Formula; Symmetry; System; Method; Remark; Result; observed
La₃S₃Se₂TeTl₃; Cm, #8; -; PBEsol; -; static k value 21.4; -
ordered BCl₁.₅I₁.₅; P-6, #174; under 0.5 GPa pressure; LDA; -; min. optical phonon freq. at Γ (imag. as negative) 39.20 cm-1; -
epsilon-titanium monoxide; -; +3% (0001) biaxial strain; HSE12; -; average volume per atom 10.5 Å3/atom; unstrained TiO (Fm-3m): volume 9.11 Å³/atom (diffraction)
BeSe₂; Pa-3, #205; -; HSE06; -; average volume per atom 17.1 Å3/atom; -
NiSn₂; I4/mcm, #140; -; PET-OMat-S (machine-learned potential); -; "arithmetic mean of the Voigt and Reuss shear moduli 28.86 GPa; E_Hill 77.76 GPa; elastic constant C11 133.4 GPa; elastic constant C12 51.89 GPa; elastic constant C13 63.78 GPa; elastic constant C33 137.3 GPa"; -
Ca₄CuZn; P4/mmm, #123; -; optB88-vdW; -; N(E) within ~0.2 eV of EF 0.964 states/eV per atom; -
ordered Mg₀.₅Zn₀.₅S₀.₅Se₀.₅; P6₃mc, #186; under 2 GPa pressure; DD-r2SCANH; -; theoretical lowest direct band-gap energy E_dir 3.827 eV; -
PtS₃Se₃Sn₂; P3m1, #156; uniaxial strain ε = +1.2% along [0001]; PET-OMat-S+D3(BJ) (machine-learned potential); -; "total energy per atom referenced to zero strain 0.298 meV atom⁻¹; uniaxial stress σ (positive in tension) 0.353 GPa"; -
AgCoP; F-43m, #216; -; MACE-MPA-0 (machine-learned potential); -; ΔEf 0.17 eV/atom; -
NaAlP2SeS5; P1; -; rVV10; -; "arithmetic mean of the Voigt and Reuss shear moduli 16.25 GPa; E_Hill 41.18 GPa; ω_max(Γ) of the simulation cell 520.4 cm-1; ΔH_mix relative to NaAlP₂Se₆ (C2) and NaAlP₂S₆ (C2) 3.676 meV atom⁻¹; Poisson's ratio (Hill) 0.267"; -
O₆PbSr₂Zr; Pm, #6; -; HSE06; -; ΔEf -2.47 eV/atom; -
molybdenum trichloride (MoCl₃); R-3c, #167; -; HSE06; "not the ground state; doubtful: two programs disagree under PBEsol"; theoretical bandgap 2.41 eV; -
Al₅N₆Sc; P3m1, #156; -; PET-MAD-S 1.6 (machine-learned potential); -; bulk modulus K 184 GPa; -
AsGe₃NbTa; Cm, #8; -; HSE06; -; theoretical bandgap 0.00 eV; -
yttrium dialuminide (YAl₂); P6/mmm, #191; -; vdW-DF3-opt2; -; "N(E) within ~0.2 eV of EF 0.417 states/eV per atom; mean Fermi speed 5.760 10⁵ m/s"; -
Sc2Co4BCSi2; Amm2; -; r2SCAN+rVV10; -; "N(E) within ~0.4 eV of EF 0.417 states/eV per atom; ΔH_mix relative to ScCo₂BSi (I4mm) and ScCo₂CSi (I4mm) -6.055 meV atom⁻¹"; -